Compound  Space group  Method  Result  experiment
K2PO3F  Pnma, no. 62  r²SCAN  longest distance from P to its first shell of neighbours 1.649 Å  -
hexagonal WO3  P6/mmm, no. 191  GGA-PBE  volume 15.4 Å³/atom  volume = 14.99 Å³/atom (diffraction)